Computed values

[r²SCAN+SOC] YNiAu in P21/c: DOS within ~0.4 eV of EF = 0.641 states/eV per atom
[r²SCAN] Nb3Ir4Zn intermetallic in P4/mmm, #123, Ga_Zn, 1 in 4: lattice parameter a = 2.883 Å, lattice constant c = 14.73 Å, mean dopant–neighbour distance over the 12 closest atoms = 2.715 Å, per-atom volume change ΔV/V0 = 0.060 %
[MACE-MPA-0 (machine-learned potential)] Mn2Rh3Si in Cmmm: cell volume per atom = 13.8 Å³/atom
[HSE] palladium selenide Pd3Se2 in Cmcm, #63, Br_Se (8-fold site), 1 in 12: DOS within ~0.4 eV of EF = 0.435 states/eV per atom
[r²SCAN-L] sodium actinium telluride NaAcTe2 in R-3m, #166 (remark: doubtful: it includes the strain energy of another functional's geometry): ΔHf = -1.62 eV atom⁻¹
[HISS+SOC] lanthanum platinum gold silicide LaPtAuSi2, thin film exposing the (100) face, about 11 Å thick (on the ordered crystal's own axes), with Pd for the outermost Au: DOS within ~0.2 eV of EF = 0.335 states/eV per atom
[GGA-PBEsol] Mg8SiSn3 in Pm-3m, #221: bulk modulus = 46 GPa
[LDA] lanthanum titanium oxide La4Ti3O12 in R-3, #148: calculated largest spacing between adjacent energy levels near the Fermi level = 3.025 eV, calculated HOMO-LUMO energy gap ΔEHL = 3.025 eV; vs measured: band gap = 3.95 eV (powder, diffuse reflectance onset)